Computed values

Calculations on beta-PbO2 with r2SCAN+rVV10 yield a mean atomic volume of 14 Å3/atom. In experiments on it, the volume is 13.88 Å³/atom (diffraction).

Calculations on TeSe3 (R-3c, No. 167) with hybrid DFT (HSE06) yield a mean atomic volume of 24 Å3/atom.

Calculations on LaCuSi (P6_3/mmc, No. 194) with DFT (r2SCAN) yield a mean atomic volume of 22 Å3/atom. As measured, it has a volume of 21.41 Å³/atom (diffraction).

With DFT (PBEsol), we obtain for 4H hexagonal Ag a mean atomic volume of 17 Å3/atom. Experiment gives it a volume of 18.04 Å³/atom (diffraction).